First-principles data

Crystal, Symmetry, System, Functional, Remark, Result, experimental value
Ba₂PoMnO₆, Fm3̄m, "(110) facet, d_slab = 8.7 Å", r2SCAN+rVV10, not the ground state, E_vac − EF 4.34 eV, -
ZnBr₂, I4̄2d, -, HSE, -, volume 32.4 Å³/atom, ZnBr2 (I41/acd): volume 29.42 Å³/atom (diffraction)
Sc₂Se₃, -, "yttrium at the scandium position in a sheet, 1 out of 14", r2SCAN+rVV10, -, conduction band minimum below the vacuum level 4.87 eV, -
Sr2CuO2ClI, I4mm, -, GGA-PBEsol, -, volume 20.0 Å³/atom, -
NbTi₃Ge₅Si₃, P2, "neutral vacancy on the silicon sublattice (next to 5 Ge, 1 Nb, 4 Si and 4 Ti), 36-atom simulation cell, with respect to the elemental phases", GGA-PBEsol, -, E_f 2.36 eV, -
L12 TiPt3, Pm-3m, "Re substituting for Pt, 1 in 24", PET-OMat-S (machine-learned potential), -, substitution energy 0.89 eV, -
TiZrN, Pmn2₁, "(100) facet, d_slab = 6.3 Å", r²SCAN, -, E_vac − EF 3.02 eV, -
Ti₃NbO₈, Pmm2, -, r2SCAN+SOC, -, DOS near EF (about ±0.4 eV) 0.476 states/eV per atom, -
Pd3Si4, C2/m, -, MACE-MPA-0 (machine-learned potential), -, volume 16.0 Å³/atom, -
Ag₂CaS₂, P3̄m1, -, DFT-LDA, -, compression modulus 78 GPa, -
chalcopyrite ZnGeSb₂, -, -, HSE, -, me* 0.03 mₑ, -
ZnCuLaMg, F4̄3m, -, r²SCAN, -, formation energy per atom -0.23 eV atom⁻¹, -
RhYBC, P4/nmm, "neutral vacancy on the rhodium sublattice, 32-atom simulation cell, with respect to the elemental phases", HSE, doubtful: it includes the strain energy of another functional's geometry, E_f 0.92 eV, -
AlZn₃Ca₂, Cm, -, MACE-MPA-0 (machine-learned potential), -, volume 21.6 Å³/atom, -
RuTa₅, P4/mmm, "(110) facet, d_slab = 9.1 Å", HSE, -, E_vac − EF 4.75 eV, -
Mg₆S₅Se, C2/m, "arsenic at the sulfur position (site 2 of 3), 1 out of 20", HSE, -, calculated width of the largest electronic gap close to EF 1.781 eV; calculated gap between the highest occupied and lowest unoccupied levels 0.762 eV; cell spin magnetic moment 1 μB; maximum atom-resolved spin moment 0.431 μB, -
L10 AuCu, P4/mmm, -, PBEsol+D3, -, DOS near EF (about ±0.4 eV) 0.286 states/eV per atom, -
Li₃NaCs₂As₂, Pm, "neutral vacancy on the lithium sublattice (next to 3 As, 1 Li and 2 Na), calculated in a cell of 32 atoms", vdW-DF3-opt1, -, calculated width of the largest electronic gap close to EF 0.694 eV; calculated gap between the highest occupied and lowest unoccupied levels 0.000 eV, -
FeMn, R3̄m, -, PBEsol+DMFT, -, calculated Eg 0.00 eV, -
ZrNi2Si2, P4/nmm, -, PET-OMat-S (machine-learned potential), -, compression modulus 167 GPa, -
Pd₂ThGe₂, -, "film with its surfaces parallel to the (100) planes, ~8 Å thick, outermost Ge replaced by Si", GGA-PBEsol, -, ⟨dNN⟩ 2.571 angstrom; separation of the outermost nuclei along the surface normal 6.562 angstrom; dNN between a substituted site and the rest of the film 2.433 angstrom, -
Al₂InZr, I4̄m2, -, PET-MAD-S 1.6 (machine-learned potential), -, lowest optical-branch frequency at the BZ center (negative for an imaginary mode) 139.8 1/cm, -
Al₄Cu₃Ru, P4/mmm, "neutral antisite copper on the ruthenium sublattice, calculated in a cell of 32 atoms", rev-vdW-DF2, -, DOS near EF (about ±0.4 eV) 0.287 states/eV per atom, -
GaCuSrSi₂, I4̄m2, "neutral antisite copper on the silicon sublattice, calculated in a cell of 25 atoms", GGA-PBEsol, -, DOS near EF (about ±0.4 eV) 0.248 states/eV per atom, -
Cu₅Pd₇, C2/m, "(100) facet, d_slab = 10.8 Å", HSE, -, calculated Eg 0.00 eV, -
SnGeSi₄N₈, Pm, "neutral vacancy on the silicon sublattice (site 1 of 4), calculated in a cell of 28 atoms", GGA-PBEsol, "doubtful: the cell, or its vacuum, may be too small for this result", calculated width of the largest electronic gap close to EF 2.422 eV; calculated gap between the highest occupied and lowest unoccupied levels 0.109 eV, -
Cd₄MgS₃Se₂, P1, "neutral antisite selenium on the sulfur sublattice (next to 1 Cd and 3 Mg), calculated in a cell of 30 atoms", HSE, -, calculated width of the largest electronic gap close to EF 1.849 eV; calculated gap between the highest occupied and lowest unoccupied levels 1.849 eV, -
ZnRh₂Mg₂, P4/mbm, "(101) facet, d_slab = 13.2 Å", r²SCAN, -, ⟨dNN⟩ 2.520 angstrom; slab thickness d between the centres of the outermost atoms 12.27 angstrom; closest atom–atom distance 2.415 angstrom, -
Zn₃Au₄Pd₂Mg₃, Imm2, -, HSE, -, DOS near EF (about ±0.4 eV) 0.253 states/eV per atom, -
Sn₃Fe₅, Cmmm, -, GGA-PBEsol, -, volume 14.2 Å³/atom, -
FeMo₃V₄, P4/mmm, "neutral vacancy on the vanadium sublattice (8-fold site), 32-atom simulation cell, with respect to the elemental phases", r²SCAN, doubtful, E_f 3.90 eV, -
La3NPBi, P21/m, "(010) surface, 8.6 Å film", r²SCAN, -, VBM depth below vacuum 3.04 eV, -